First-principles data

With mBEEF, we obtain for InGa2NAs2 (space group Imm2) an average volume per atom of 20.2 Å^3/atom.
With Stillinger-Weber (force field), we obtain for Cd5ZnS3Se3 (space group P3m1) (-0.75% biaxial strain in the (10-10) plane) an average volume per atom of 25.0 Å^3/atom.
With r2SCAN+D3(BJ)-ATM, we obtain for C8H10O4 (space group P21) an average volume per atom of 8.4 Å^3/atom. In the lab, it shows a volume of 8.64 Å³/atom (291 K, diffraction).
Calculations on W2TiS2Se4 (space group P3m1) (-1.2% uniaxial deformation along [11-20]) with rev-vdW-DF2 yield an average volume per atom of 20.4 Å^3/atom.